Calculated properties

[r²SCAN] (130) ZrTi₂Ni surface (No. 63), without spin polarization: work function = 4.26 eV
[r²SCAN] ScNi₄As₂ (No. 136): formation energy = -0.61 eV/atom
[a photodiode's simulation (drift-diffusion from r²SCAN and HSE06, with an input set by hand)] Cs2GeI2Cl4 (I4/mmm), wavelength: 193, thickness: 2000, diameter: 50, bias: 3, gap: HSE06, bands: semilocal, electron mobility: 30 (remark: with an input set by hand): photodiode bandwidth = 1.28 GHz, quantum efficiency at 193 nm = 100 %, bandwidth-efficiency product = 1.28 GHz, saturation current density = 36.7 A/cm²
[r²SCAN] Ho₂O₂(SO₄) (No. 15), (201̄) surface: surface energy = 0.83 J/m2
[r²SCAN] ScCu₂Si₂ (No. 139): ratio of the second-greatest to the greatest of the three principal plasma energies = 1, share of sunlight that a flat surface absorbs = 45 %, transmittance of daylight through a film 10 nm thick = 24 %, plasmonic quality −ε1/ε2 at 633 nm = 0.00, reflectance at 633 nm = 54 %, contrast of the reflectance between polarisations at 633 nm = 5 points
[r²SCAN+rVV10] (210) MgB₄ surface (No. 62): surface energy = 2.02 J/m2
[TASK] LuSnSbO₆ (No. 149): calculated excess of the least direct gap over the band gap in TASK = 0.06 eV
[r²SCAN] Y₄TlS₂ (No. 63): volume = 25.1 Å³/atom
[HSE] sellaite (MgF₂): calculated least direct gap = 9.47 eV [observed: optical gap 11.8 eV (single crystal, approximate one-photon absorption edge)]
[r²SCAN+rVV10] V₃O₇(OH) (No. 11) (remark: without LO-TO splitting): highest zone-center phonon = 3678 cm-1
[Boltzmann equation in r²SCAN+rVV10] BeSiSb₂ (No. 122): share of the lattice thermal conductivity that is tunnelling between modes at 300 K by the Boltzmann equation in r2SCAN = 0.15 %, ratio of the best direction's lattice thermal conductivity to the worst's at 300 K by the Boltzmann equation in r2SCAN = 1.07, lattice thermal conductivity in its worst direction at 300 K by the Boltzmann equation in r2SCAN = 76.96 W/(m K), mean width of the phonons, as a share of their frequency, at 300 K by the Boltzmann equation in r2SCAN = 0.15 %, mean lattice thermal conductivity at 300 K by the Boltzmann equation in r2SCAN = 80.40 W/(m K)
[Boltzmann equation in r²SCAN+U] MgMo₂O₄ (No. 227) (remark: without scattering by spins): ratio of the best direction's lattice thermal conductivity to the worst's at 300 K by the Boltzmann equation in r2SCAN+U = 1.00, lattice thermal conductivity in its worst direction at 300 K by the Boltzmann equation in r2SCAN+U = 31.31 W/(m K), mean lattice thermal conductivity in r2SCAN+U at 300 K = 31.3 W/(m K)
[r²SCAN+rVV10] Y₃Te₄ (No. 12): shear modulus = 31 GPa, Young's modulus = 77 GPa
[r²SCAN] V₃Cr₃Si₂ (No. 155): magnetic moment = 0.00 μB/atom
[r²SCAN] MgNi5As2 (Immm): density = 7.39 g/cm³, energy above competing phases = 40 meV/atom, cohesive energy = 4.08 eV/atom, states at Fermi level = 0.59 per eV per atom
[G0W0@r²SCAN, with spin-orbit coupling where it matters, at 300 K] rhombohedral LaAlO₃ (No. 167): density-of-states mass of the holes by G0W0 = 6.18 mₑ
[Boltzmann equation in r²SCAN+rVV10] Cu₂MgGeTe₄ (No. 121): share of the lattice thermal conductivity that is tunnelling between modes at 300 K by the Boltzmann equation in r2SCAN = 1.23 %, ratio of the best direction's lattice thermal conductivity to the worst's at 300 K by the Boltzmann equation in r2SCAN = 1.28, lattice thermal conductivity in its worst direction at 300 K by the Boltzmann equation in r2SCAN = 5.22 W/(m K), mean width of the phonons, as a share of their frequency, at 300 K by the Boltzmann equation in r2SCAN = 1.33 %, mean lattice thermal conductivity at 300 K by the Boltzmann equation in r2SCAN = 6.19 W/(m K)
[HSE06 with spin-orbit coupling where it matters, at 300 K] LuZnGaO₄ (No. 160): density-of-states mass of the electrons in HSE06 = 0.34 mₑ
[r²SCAN] tetragonal CsN₃ (No. 140): density = 3.32 g/cm³, energy above competing phases = -20 meV/atom, cohesive energy = 3.95 eV/atom [observed: density 3.5 g/cm³ (approximate)]
[Boltzmann equation in r²SCAN] Cd5TeS4 (I-4m2): mean lattice thermal conductivity at 300 K by the Boltzmann equation in r2SCAN = 4.40 W/(m K), lattice thermal conductivity in its worst direction at 300 K by the Boltzmann equation in r2SCAN = 3.09 W/(m K), ratio of the best direction's lattice thermal conductivity to the worst's at 300 K by the Boltzmann equation in r2SCAN = 1.64, mean width of the phonons, as a share of their frequency, at 300 K by the Boltzmann equation in r2SCAN = 1.27 %, share of the lattice thermal conductivity that is tunnelling between modes at 300 K by the Boltzmann equation in r2SCAN = 2.36 %
[r²SCAN] Fe₃Co₇ (No. 12): formation energy = -0.12 eV/atom
[HSE] Sr₃(BO₃)₂ (No. 167): magnetic moment = 0.00 μB/atom
[r²SCAN] La₂CoMnO₆ (No. 12): largest atomic moment = 2.66 μB, magnetisation = 0.60 T, lead of parallel spins over the best other order = 9 meV per magnetic atom [observed: La2CoMnO6 (P21/c): saturation moment per atom 0.568 μB (powder, 5 K, vibrating-sample magnetometry at 5 T)]
[phonons at Γ and the response to a field (r²SCAN)] Mg₂Te₃O₈ (No. 15): static permittivity, as AMSET was given it = 14.9, polar phonon's effective energy = 57 meV
[r²SCAN+rVV10] In2GaSn (P4/mmm): density = 7.18 g/cm³, energy above competing phases = 103 meV/atom, cohesive energy = 2.84 eV/atom, states at Fermi level = 0.44 per eV per atom
[r²SCAN] Sr5Bi2O2 (P4/mmm), (102) surface: surface energy = 0.67 J/m2
[r²SCAN+rVV10] NbSe₂I₂ (No. 12): calculated band gap = 1.16 eV
[r²SCAN] (110) cubic KAlO₂ surface (remark: perhaps lowered by a distortion): surface energy = 1.10 J/m2
[r²SCAN] (001) one-third collapsed orthorhombic SrNi₂P₂ surface, without spin polarization: surface energy = 0.92 J/m2
[r²SCAN] GaS2 (P-1): electronic permittivity = 5.29
[r²SCAN] ordered CuIn₀.₅Al₀.₅Se₁.₅S₀.₅ (No. 1): lattice thermal conductivity along a at 300 K by the Boltzmann equation in r2SCAN = 5.08 W/(m K), lattice thermal conductivity along b at 300 K by the Boltzmann equation in r2SCAN = 4.92 W/(m K), lattice thermal conductivity along c at 300 K by the Boltzmann equation in r2SCAN = 5.15 W/(m K), free path beyond which half of the heat is carried at 300 K by the Boltzmann equation in r2SCAN = 185.5 nm, mean lattice thermal conductivity with one isotope of each element at 300 K by the Boltzmann equation in r2SCAN = 4.99 W/(m K), share of the heat-carrying phonons' scattering that is by four-phonon collisions at 300 K by the Boltzmann equation in r2SCAN = 13.8 %
[GGA-PBEsol] Ba₅Nb₃O₁₃ (No. 176): static dielectric constant = 11.1